Formula	Space group	Theory	Cell volume per atom [Å3/atom]	measured
MgZn2SnPN5	P21	r2SCAN+rVV10	11.6	-
Cu₃Al	I4/mmm	r2SCAN meta-GGA	12.1	-
Mo₃NH₃	R3̄m	BEEF-vdW	8.9	-
Ti9Pt2C8	I4/mmm	r2SCAN meta-GGA	11.1	-
Ba3La2Si3O12	Ia-3d	r2SCAN meta-GGA	15.4	-
Na2Zr9C6O6	C2/m	r2SCAN meta-GGA	13.4	-
NiAs-type PtSb	P6₃/mmc	r2SCAN-L	21.4	volume = 20.10 Å³/atom (diffraction)
Ca16La7Sb8AsO48	P1	r2SCANh	13.9	-